Q: What does revTPSS give for the (11-20) facet of wurtzite MgSe in P63mc, no. 186 (t_film = 4.2 Å)?
A: The IP is 6.47 eV.

Q: What does revPBE give for a sheet of W2MoS5Se (remark: doubtful)?
A: The IP is 5.66 eV.

Q: What does LAK give for the (11-20) facet of MgCd4Se3Te2 in R3m, no. 160 (t_film = 8.8 Å)?
A: The IP is 5.84 eV.

Q: What does DFT-LDA give for a sheet of SnPb3O4 in I4mm (3 layers) (remark: doubtful)?
A: The IP is 3.22 eV.

Task: estimate the r2SCAN meta-GGA result for the (11-20) surface of GaAlPSb in R3m (4.2 Å film).
Answer: IP 5.65 eV

Task: estimate the DFT (PBEsol) result for the (100) facet of ScInO3 (scandium indium oxide) in C2/m, no. 12 (t_film = 11.5 Å).
Answer: IP 6.68 eV

Q: What does HSE06@PBE give for the (110) facet of rock salt MgS (t_film = 20.1 Å)?
A: The IP is 5.75 eV.

Q: What does r2SCAN meta-GGA give for the (11-20) facet of Ga2AlSb3 (gallium aluminum antimonide) in P3m1, no. 156 (t_film = 8.6 Å)?
A: The IP is 4.83 eV.

Task: estimate the r2SCAN meta-GGA result for the (100) facet of Sb2BiBrI2 in P21, no. 4 (t_film = 8.7 Å).
Answer: IP 5.52 eV

Q: What does DFT (PBEsol) give for the (11-20) facet of BiSb (bismuth antimonide) in R3m, no. 160 (t_film = 13.3 Å)?
A: The IP is 4.45 eV.

Task: estimate the HSE06@PBE result for the (110) facet of zinc blende ZnTe (t_film = 19.3 Å).
Answer: IP 5.60 eV
When it is measured, the ionisation energy is 5.76 eV ((110) face).

Task: estimate the rSCAN result for a (0001) film of Sc2O3 (about 7 Å thick) (remark: doubtful).
Answer: IP 8.87 eV

Task: estimate the DFT (PBEsol) result for a neutral Va_Se center in a sheet of GaSe (gallium selenide) (supercell of 36 atoms).
Answer: IP 5.47 eV

Task: estimate the DFT-LDA result for a 2D slab of I-Cu2WS4 (1 ML).
Answer: IP 5.89 eV

Q: What does optB86b-vdW give for a 2D slab of MgCdCl4 (magnesium cadmium chloride) in C2/m, no. 12 (1 ML)?
A: The IP is 8.02 eV.

Q: What does r2SCAN meta-GGA give for the (001) facet of rutile GeO2 (t_film = 11.6 Å)?
A: The IP is 7.31 eV.

Q: What does HSE06@PBE give for the (001) facet of anticotunnite Na2S (t_film = 8.3 Å)?
A: The IP is 4.53 eV.

Task: estimate the DFT-LDA result for a 2D slab of CdSiCl6 in R3, no. 146 (N = 2 layers) (remark: doubtful).
Answer: IP 7.68 eV

Task: estimate the PW91 result for the (11-20) facet of InAlPSb in R3m, no. 160 (t_film = 6.5 Å).
Answer: IP 5.02 eV

Task: estimate the DFT (PBEsol) result for the (11-20) facet of wurtzite CdS (t_film = 8.3 Å).
Answer: IP 6.13 eV
Measurements on CdS (P63mc) find an ionisation energy of 7.26 eV (photoemission).

Q: What does HSE06@PBE give for the (100) facet of HfZrO4 (hafnium zirconium oxide) in I-4m2, no. 119 (t_film = 8.0 Å)?
A: The IP is 7.95 eV.

Q: What does HSE06@PBE give for a 2D slab of In3AlGa2Se6 (indium aluminum gallium selenide) (remark: doubtful)?
A: The IP is 6.42 eV.

Q: What does r2SCAN meta-GGA give for the (101) surface of rutile MgF2 in P42/mnm (7.7 Å film)?
A: The IP is 8.77 eV.

Task: estimate the PBE+D3(BJ) result for the (010) facet of GaAlSb2 (gallium aluminum antimonide) in Pmc21, no. 26 (t_film = 7.6 Å).
Answer: IP 4.62 eV